DFT results

Q: What does r²SCAN+U+rVV10 give for orthorhombic CaTiO3 (Pnma)?
A: The E_form is -3.47 eV per atom.
Measurements on it find a formation enthalpy of -1660.6 kJ/mol, or -3.4422 eV/atom (298 K).

Task: estimate the r²SCAN+rVV10 result for the (101) surface of tetragonal Cu2AlBSe4 (I-4, No. 82).
Answer: specific surface energy 0.54 J/m²

Q: What does r²SCAN+rVV10 give for tetragonal ZnAl2Te4 (I-42m, No. 121)?
A: The cell volume per atom is 30.4 Å³ per atom.

Q: What does r2SCAN give for orthorhombic PtGeS (Pca21, No. 29)?
A: The ρ_calc is 9.70 g/cc, the energy relative to competing phases is -213 meV per atom and the cohesive energy (E_coh) is 4.85 eV per atom.

Task: estimate the r2SCAN result for CrSe2 (P-3m1).
Answer: cell volume per atom 20.9 Å³ per atom

Q: What does r²SCAN+rVV10 give for the (100) surface of InRe4C14O14I3 (P-1) (remark: perhaps lowered by a distortion)?
A: The specific surface energy is 0.07 J/m².

Task: estimate the LDA result for monoclinic TiGeSi (C2/c, No. 15).
Answer: ρ_calc 5.75 g/cc, energy relative to competing phases 24 meV per atom and DOS at EF 0.37 per eV per atom

Task: estimate the r²SCAN+rVV10 result for SrZrSi2O7 (P21/c).
Answer: bulk elastic modulus 111 GPa

Q: What does RPBE give for the (010) surface of monoclinic Li2ZnGeO4 (Pc, No. 7) (remark: relaxed again to a volume 8% larger than its try's)?
A: The adsorption energy of atomic hydrogen at the GGA-RPBE level is 0.77 eV.

Task: estimate the r2SCAN result for hexagonal Ru3Pt (P-6m2, No. 187).
Answer: ρ_calc 14.81 g/cc, energy relative to competing phases 22 meV per atom, cohesive energy (E_coh) 6.14 eV per atom and DOS at EF 0.76 per eV per atom

Task: estimate the r2SCAN result for triclinic Gd3AuO6 (P-1, No. 2).
Answer: cell volume per atom 14.1 Å³ per atom
Experimentally, it has a volume of 14.15 Å³/atom (diffraction).

Q: What does r2SCAN give for the (103) surface of tetragonal LaNi2Si2 (I4/mmm, No. 139) (remark: on (103), O next to La, H to La and Si)?
A: The DFT-r2SCAN reaction barrier for H2O dissociation from the adsorbed molecular precursor is 0.33 eV, the DFT-r2SCAN transition-state energy for bond cleavage in H2O is -0.394 eV and the r2SCAN energy of H2O fragments coadsorbed on neighboring sites is -1.29 eV.

Q: What does r2SCAN give for monoclinic Mn5Si (C2/m, No. 12)?
A: The net magnetic moment μ is 0.09 Bohr magnetons per atom.

Q: What does r²SCAN+rVV10 give for cubic Li3In (Fm-3m, No. 225)?
A: The bulk elastic modulus is 26 GPa.

Q: What does r²SCAN+rVV10 give for rhombohedral In3Te2Se2 (R-3m, No. 166)?
A: The rigidity modulus is 17 GPa and the elastic modulus (E) is 43 GPa.

Task: estimate the r2SCAN result for the (001) surface of YPd2Ga (Pnma).
Answer: specific surface energy 1.37 J/m²

Q: What does r2SCAN give for the (301) surface of tetragonal K2HgSnTe4 (I-42m, No. 121)?
A: The specific surface energy is 0.27 J/m².

Task: estimate the HSE06 result for rhombohedral Sb2TeCl (R-3m, No. 166).
Answer: computed band gap 0.15 eV

Q: What does r²SCAN+rVV10 give for monoclinic NdTaO4 (C2/c, No. 15)?
A: The rigidity modulus is 71 GPa and the elastic modulus (E) is 186 GPa.

Q: What does r2SCAN give for the (001) surface of tetragonal YCu9Sn2 (P4/mbm, No. 127)?
A: The non-dissociative H2 adsorption energy with the r2SCAN functional is -0.28 eV.

Task: estimate the r2SCAN result for the (101) surface of tetragonal BiAsO4 (I41/amd, No. 141).
Answer: specific surface energy 0.49 J/m²

Q: What does the study of adsorption in HSE06 (starting from r²SCAN+rVV10's structures) give for the (101) surface of monoclinic Ag2Al2TeSe3 (C2, No. 5) (remark: at this coverage)?
A: The E_ads(O) from HSE06 is 0.95 eV and the difference in adsorption energies (O minus S) at the HSE06 level is 0.69 eV.

Q: What does r2SCAN give for tetragonal MgTaPt6 (P4/mmm, No. 123)?
A: The cell volume per atom is 15.4 Å³ per atom.

Q: What does r2SCAN give for Pd5HgSb (P4/mmm)?
A: The bulk elastic modulus is 145 GPa.

Task: estimate the r²SCAN+rVV10 result for tetragonal HoScTe (P4/nmm, No. 129).
Answer: cell volume per atom 24.6 Å³ per atom

Q: What does r²SCAN, from the Fermi surface give for ThCu5Al7 (Imm2)?
A: The mean plasma frequency is 3.86 eV.

Q: What does HSE06 give for orthorhombic Ag8GeS6 (Pna21, No. 33)?
A: The net magnetic moment μ is 0.00 Bohr magnetons per atom.

Task: estimate the r²SCAN+rVV10, against HSE06's band edges result for a Fe_Sb center in rhombohedral ScSb3Te6 (R-3m, No. 166).
Answer: defect emission peak energy 0.53 eV

Task: estimate the r2SCAN result for tetragonal ThFeC (P42/mmc, No. 131).
Answer: bulk elastic modulus 134 GPa

Task: estimate the r²SCAN+rVV10 result for monoclinic CuCrAs2S6 (C2/c, No. 15).
Answer: cell volume per atom 20.1 Å³ per atom

Q: What does r2SCAN give for the (0001) surface of trigonal NaCu2S2 (P-3m1, No. 164)?
A: The specific surface energy is 0.33 J/m².

Q: What does r2SCAN give for monoclinic Y2OS2 (P21/c, No. 14)?
A: The E_form is -2.96 eV per atom.